When Ti3Rh intermetallic in Fm-3m, #225 is calculated with DFT (r2SCAN) (remark: not the ground state; without LO-TO splitting), the top zone-centre optical mode is 238 cm^-1.

When C49 HfSi2 in Cmcm is calculated with hybrid DFT (HSE06) (remark: without LO-TO splitting), the top zone-centre optical mode is 451 cm^-1.

We ran DFT (r2SCAN) on InYCu4 in F-43m (remark: without LO-TO splitting) and found that its top zone-centre optical mode is 261 cm^-1.

When K2TlCl3 (potassium thallium chloride) in Immm, #71 is calculated with DFT (PBEsol) (remark: without LO-TO splitting), the top zone-centre optical mode is 142 cm^-1.

When hexagonal CdS (ε_[1-100] = -2.25%, uniaxial) is calculated with optB86b-vdW (remark: without LO-TO splitting), the top zone-centre optical mode is 293 cm^-1. In the lab, CdS (F-43m) shows a highest zone-centre phonon of 246 cm⁻¹ (film, 4.1 nm, 100 K, in situ resonant Raman).

We ran HSE06+D3(BJ) on LaIBr2 in Cmc21, #36 (ε_[100] = -1%, uniaxial) (remark: without LO-TO splitting) and found that its top zone-centre optical mode is 172 cm^-1.

We ran rVV10 on O in Cmcm, #63 (under 6 GPa) (remark: without LO-TO splitting) and found that its top zone-centre optical mode is 1509 cm^-1.

We ran optB88-vdW on H6O2ICl in R3m, #160 (ε_biax = -2% in the (0001) plane) (remark: doubtful: it relaxed to a cell whose proportions differ from the given one's by over 8%; without LO-TO splitting) and found that its top zone-centre optical mode is 2817 cm^-1.

When LiZrRhPb in F-43m is calculated with BEEF-vdW (remark: without LO-TO splitting), the top zone-centre optical mode is 346 cm^-1.

We ran r2SCAN+D3(BJ) on RbKLi2Se2 (rubidium potassium lithium selenide) in P4mm, #99 (ε_biax = -1.5% in the (110) plane) (remark: without LO-TO splitting) and found that its top zone-centre optical mode is 379 cm^-1.

When monoclinic Ga2O3 (ε_biax = +1.2% in the (100) plane) is calculated with DFT (PBEsol) (remark: without LO-TO splitting), the top zone-centre optical mode is 722 cm^-1. Experiment gives unstrained Ga2O3 (beta, monoclinic, C2/m) a highest zone-centre phonon of 767.3 cm⁻¹ (293 K, polarized micro-Raman).

We ran DFT (r2SCAN) on In2Al3As3P2 in R3m, #160 (+1% biaxial strain in (0001), no Poisson relaxation) (remark: without LO-TO splitting) and found that its top zone-centre optical mode is 443 cm^-1.

When Sn5SiAs6 in Cm is calculated with r2SCAN+D3(BJ) (remark: without LO-TO splitting), the top zone-centre optical mode is 385 cm^-1.

When ReSSe in P-3m1, #164 is calculated with rVV10 (remark: without LO-TO splitting), the top zone-centre optical mode is 354 cm^-1.

We ran hybrid DFT (HSE06) on In5Al3P8 (indium aluminum phosphide) in Cm, #8 (remark: without LO-TO splitting) and found that its top zone-centre optical mode is 438 cm^-1.

We ran PET-OMAD-S (machine-learned potential) on SrCaAg2 intermetallic in P4/mmm, #123 (remark: without LO-TO splitting) and found that its top zone-centre optical mode is 174 cm^-1.

When Ta6CN2 in P312, #149 is calculated with DFT (PBEsol) (remark: without LO-TO splitting), the top zone-centre optical mode is 701 cm^-1.

When CdMgS2 in Pmn21 (+1.2% uniaxial strain along [001]) is calculated with DFT (r2SCAN) (remark: without LO-TO splitting), the top zone-centre optical mode is 351 cm^-1.

When Heusler TiCo2Al (ε_[110] = -1%, uniaxial) is calculated with SevenNet-l3i5 (machine-learned potential) (remark: without LO-TO splitting), the top zone-centre optical mode is 266 cm^-1.

We ran PET-OMat-S (machine-learned potential) on Ga2Al3PAs4 in R3m, #160 (remark: without LO-TO splitting) and found that its top zone-centre optical mode is 424 cm^-1.

When In2SrF4 (indium strontium fluoride) in I4/mmm, #139 is calculated with DFT (LDA) (remark: without LO-TO splitting), the top zone-centre optical mode is 355 cm^-1.

When Rb4HClBr2 in P2/m (-1% uniaxial strain along [001]) is calculated with hybrid DFT (HSE06) (remark: without LO-TO splitting), the top zone-centre optical mode is 449 cm^-1.

We ran hybrid DFT (HSE06) on ZnSnCl6 (zinc tin chloride) in R-3, #148 (remark: without LO-TO splitting) and found that its top zone-centre optical mode is 318 cm^-1.

We ran PET-OMAD-S (machine-learned potential) on RhGe2 in Fm-3m (remark: without LO-TO splitting) and found that its top zone-centre optical mode is 186 cm^-1.